| formula | space group | system | theory | remark | result | experimental value |
|---|---|---|---|---|---|---|
| V3Sn5Ge | C2 | - | BLYP | doubtful: it includes the strain energy of another functional's geometry | energy of formation 0.43 eV/atom | - |
| As5Ga3In5Sb3 | Cm | - | SCAN+rVV10 | - | calculated gap between filled and empty levels 0.000 eV | - |
| AgN2NaO4 | Fdd2 | - | HSE06 | - | calculated smallest direct gap 3.839 eV | - |
| chalcopyrite BeGeN2 | - | (1 1 0) facet, t_film = 5.9 Å | HSE12 | - | calculated smallest direct gap 3.866 eV | bulk BeGeN2 (Pmc21): band gap = 4.9 eV (powder, diffuse reflectance) |